HSE06@PBE run on MgCd2S3 [P63mc, no. 186] finished: computed bandgap energy = 2.50 eV
DFT-r2SCAN run on TcO2 [Fm-3m] finished: D(E) averaged from about 0.2 eV below to about 0.2 eV above EF = 1.253 states/eV per atom, mean Fermi speed = 1.772 10⁵ m/s
PBEsol+D3 run on hexagonal ZnS, -0.75% (10-10) biaxial strain finished: electron effective mass m* = 0.18 m_e [experiment: unstrained ZnS (P63mc): electron mass 0.28 m_e (experimental value quoted from Madelung's 1992 compilation)]
DFT (LDA) run on Ba2BiNbO6 [P4/mmm, no. 123] (remark: doubtful: it includes the strain energy of another functional's geometry) finished: E_form = -2.72 eV atom⁻¹
DFT-PBE run on Sc2Ru3Cu3C2 [P-4m2, no. 115] finished: V/N = 13.2 Å^3/atom
DFT-PBEsol run on Pt3NiGe2Si2 [Pm, no. 6], [001] axis strained uniaxially by -1.2% finished: distance from silicon to the furthest atom in its first coordination sphere = 2.838 Å, mean transverse normal strain = 0.411 %
PET-OMat-S (machine-learned potential) run on AlBN2 [P3m1, no. 156] finished: V/N = 8.3 Å^3/atom
r2SCAN+rVV10 run on anti-Ruddlesden-Popper Ca4Sb2O [I4/mmm, no. 139] finished: lowest ω_opt(Γ) (< 0 if imaginary) = 84.17 cm^-1
DFT-PBE run on L12 ScIr3, in the ScPt3 lattice (remark: without LO-TO splitting) finished: highest phonon wavenumber at q = 0 (without LO–TO splitting) = 227 cm^-1
DFT-PBE run on In3Sn [Cmmm], -1.5% biaxial strain in the (010) plane finished: distance from indium to the furthest atom in its first coordination sphere = 3.553 Å, out-of-plane strain ε⊥ for the (010) orientation = 1.575 %
PET-OMat-S+D3(BJ) (machine-learned potential) run on Ga2PAs [R3m], on the lattice of In2PAs (remark: without LO-TO splitting) finished: highest phonon wavenumber at q = 0 (without LO–TO splitting) = 266 cm^-1
vdW-DF-cx run on SiGeO4 [Cmmm] finished: computed bandgap energy = 2.46 eV
RPBE run on CuAu-ordered GaAlN2, +1% (001) biaxial strain finished: computed smallest direct gap = 2.466 eV
DFT (LDA) run on SnSi2Ge3 [Imm2], -3% uniaxial strain along [010], other dimensions held finished: lowest ω_opt(Γ) (< 0 if imaginary) = 57.97 cm^-1
revTPSS run on TiV3Co4Si4 [Pm, no. 6], [100] axis strained uniaxially by +0.8% finished: computed bandgap energy = 0.00 eV
DFT-PBEsol run on TaTiV2O8 [Cm], -1% biaxial strain in the (001) plane finished: max. atomic spin moment ms = 1.020 μB, E(ε) − E(0) = 2.743 meV/atom, avg. in-plane stress (+ = tension) = -3.726 GPa
DFT-PBE run on Ta2NbP3 [P-6, no. 174] (remark: doubtful: it includes the strain energy of another functional's geometry) finished: E_form = -0.40 eV atom⁻¹
SevenNet-0 (machine-learned potential) run on PtHgO2 [P21/c], -1% uniaxial strain along [010] (remark: doubtful: it relaxed to a cell whose proportions differ from the given one's by over 8%) finished: E(ε) − E(0) = 0.140 meV/atom, σ_uniaxial (tensile > 0) = -0.283 GPa
DFT-PBEsol run on In4SeS3 [Pm, no. 6] finished: hole effective mass (harmonic mean over directions) = 0.314 m_e, GH = 19.98 GPa, VRH-averaged elastic modulus E = 49.77 GPa, polycrystalline Poisson's ratio ν (Hill average) = 0.245, longitudinal sound velocity vl (polycrystalline) = 3.268 km s⁻¹
rev-vdW-DF2 run on WHfS4 [P-6m2] finished: V/N = 19.7 Å^3/atom
DFT-PBE run on LiBaP [P-62m, no. 189] finished: computed bandgap energy = 0.81 eV
DFT (LDA) run on Hg2Cd2SeSTe2 [Pmm2], +0.5% biaxial strain in the (001) plane finished: unit-cell edge length a = 4.403 Å, lattice parameter b = 17.64 Å, lattice parameter c = 6.108 Å, mass per unit volume = 6.945 g/cc, mean NN distance = 2.630 Å, min. Hg–1NN distance = 2.587 Å
DFT-r2SCAN run on HCrO2 [Pnma] finished: E_form = -1.93 eV atom⁻¹ [experiment: Cr2O3(H2O) (phase not stated): formation enthalpy -360 kcal/mol (298 K)]
DFT-PBEsol run on CuAl7 [P-6m2, no. 187] finished: D(E) averaged from about 0.2 eV below to about 0.2 eV above EF = 0.433 states/eV per atom
DFT-PBEsol run on FeNiO2 [C2/m, no. 12], [010] axis strained uniaxially by -0.5% (remark: doubtful: the average over energy may be far from the value at the Fermi level itself, and can even change the other way) finished: D(E) averaged from about 0.4 eV below to about 0.4 eV above EF = 0.724 states/eV per atom
PBE0@PBE run on CdZnNb2S7 [C2, no. 5] finished: computed bandgap energy = 2.28 eV
HSE06@PBE run on BiSb3Se4Te2, ultrathin sheet, in-plane strain: -0.8%, biaxial finished: VBM depth below vacuum = 5.81 eV
DFT-PBEsol run on Cs2HgS [Fm-3m, no. 225] finished: second-order elastic constant C44 = 11.95 GPa, polycrystalline Poisson's ratio ν (Hill average) = 0.297, longitudinal sound velocity vl (polycrystalline) = 2.243 km s⁻¹, polycrystalline transverse sound velocity = 1.205 km s⁻¹, θD^el = 122.0 K
r2SCAN+D3(BJ) run on LiCuF2 [P4/mmm, no. 123] (remark: doubtful: it includes the strain energy of another functional's geometry) finished: E_form = -1.99 eV atom⁻¹
PET-OMat-S (machine-learned potential) run on Cr3CoAs4 [P2/m, no. 10] finished: lowest ω_opt(Γ) (< 0 if imaginary) = -99.77 cm^-1
DFT-PBEsol run on TaV3N4 [Pmm2] (remark: doubtful) finished: E_form = -1.35 eV atom⁻¹
BLYP run on MoNb7N8 [Pmmm, no. 47] (remark: doubtful: it includes the strain energy of another functional's geometry) finished: E_form = -0.72 eV atom⁻¹